Computed values

compound, space group, case, method, remark, result, observed
CdCrRh₂, "P4/mmm, No. 123", -, HSE, without LO-TO splitting, highest zone-center phonon frequency 310 cm⁻¹, -
MnNi₃Co₂, "Amm2, No. 38", -, GGA-PBEsol, -, net magnetic moment 1.2 μB per atom, -
MoCo, "R3̄m, No. 166", -, WC, not the ground state, net magnetic moment 0.3 μB per atom, -
NaAlSiO₄, "I4̄, No. 82", "I4̄ site ordering, fraction of unlike pairs = 33%", SevenNet-l3i5 (machine-learned potential), -, volume 14 Å³ per atom, "NaAlSiO4 (P32): volume = 13.44 Å³/atom (300 K, diffraction)"
MoCo₃Si₅, "I4̄m2, No. 119", -, LDA, -, formation energy -0.5 eV per atom, -
Fe₃PtPdNi₇, "Fmmm, No. 69", "Fmmm site ordering, fraction of unlike pairs = 100%", PET-OMat-S (machine-learned potential), -, volume 12 Å³ per atom, -
Sc₈ZrN₆, "R3̄, No. 148", -, r²SCAN, -, lattice constant a 5.574 Å; lattice constant c 23.78 Å; density 4.164 g/cm³; mean distance to the nearest neighbour 2.195 Å; shortest distance from Zr to its first shell of neighbours 2.296 Å; longest distance from Zr to its first shell of neighbours 2.296 Å, -
NaCuIn₂Se₄, "Ama2, No. 40", -, GGA-PBEsol, -, calculated band gap 0.0 eV, -
L12 TiPd₃, -, biaxially strained by -1.2% in the (111) plane, TPSS, "doubtful: the average over energy may be far from the value at the Fermi level itself, and can even change the other way", density of states within about 0.2 eV of the Fermi level 0.538 states/eV per atom; mean Fermi velocity 2.149 10⁵ m/s, -
C12H10Cl2HgN2O4, P-1, -4.5% biaxial strain in the (001) plane, r2SCANh, -, calculated smallest direct gap 3.475 eV, -
C15 UAl₂, -, +1.6% uniaxial deformation along [001], GGA-PBEsol, -, density 8.684 g/cm³; mean distance to the nearest neighbour 2.843 Å; shortest distance from Al to its first shell of neighbours 2.687 Å; longest distance from Al to its first shell of neighbours 2.711 Å; mean transverse strain -0.191 %, unstrained UAl2 (Fd-3m): density = 8.26 g/cm³
Co₂FePtNi₂, "P4mm, No. 99", -, r²SCAN, -, net magnetic moment 1.4 μB per atom, -